Calculated properties

C14H24Si2 (C2/m)
functional: AK13
remark: doubtful
directionally averaged hole effective mass (harmonic mean): 5.883 m_0

CdGaSbS (R3m), (11-20) in-plane biaxial strain of -1.5%
functional: PBEsol
energy relative to the unstrained structure: 4.362 meV/atom
average in-plane stress (tensile positive): -1.626 GPa

GeBiSbTe4, two-dimensional crystal
functional: SCAN+rVV10
remark: doubtful
electron affinity: 4.9 eV

Ge2H2Cl4 (P21/c)
functional: r2SCAN+rVV10
formation energy per atom: -0.7 eV atom⁻¹

tetragonal zinc orthotitanate, (001) in-plane biaxial strain of +1.5%
functional: HSE06
calculated minimum direct band gap: 4.287 eV
energy relative to the unstrained structure: 2.559 meV/atom
average in-plane stress (tensile positive): 2.977 GPa
lab value: unstrained Zn2TiO4 (cubic inverse spinel, Fd-3m): optical gap 3.44 eV (direct Tauc plot, phase assigned within multiphase powder, diffuse reflectance Tauc plot)

Ti8Ir intermetallic (I4/mmm), under 12 GPa
functional: r²SCAN
volume change: -7.515 %

NiGeO2 (P4/nmm)
functional: r2SCAN+rVV10
mean atomic volume: 12 Å3/atom

C2Cl3N (P2_1/c), under 1.5 GPa
functional: LDA
me*: 1.26 m_0

KTaO3 (Pm-3m)
functional: HSE06
mean atomic volume: 13 Å3/atom
lab value: volume 12.69 Å³/atom (298 K, diffraction)

BaIrGeO6 (P312), (0001) in-plane biaxial strain of +2%
functional: N12
net spin moment: 0.3 μ_B/atom

bismuth telluride (C2/m)
functional: N12-SX
calculated energy gap: 1.1 eV
lab value: Bi2Te3 (tetradymite-type, R-3m): band gap 0.13 eV (300 K)

La5Ag4Sn (P4/mmm)
functional: LDA
density of electronic states g(E) within roughly 0.2 eV on either side of the Fermi level: 1.087 states/eV per atom

USn (R-3m)
functional: OFR2
net spin moment: 1.1 μ_B/atom

Hg3TeSe2 (Cmc2_1), ε_[001] = -1%, uniaxial
functional: r²SCAN
mean atomic volume: 31 Å3/atom

Sn4Si3Ge (P3m1), +1.5% biaxial strain in the (0001) plane
functional: HSE06
mean atomic volume: 28 Å3/atom

L12 PuAl3, (001) in-plane biaxial strain of +4.5%
functional: WC
density of electronic states g(E) within roughly 0.4 eV on either side of the Fermi level: 1.137 states/eV per atom
largest atomic spin magnetic moment: 4.987 μB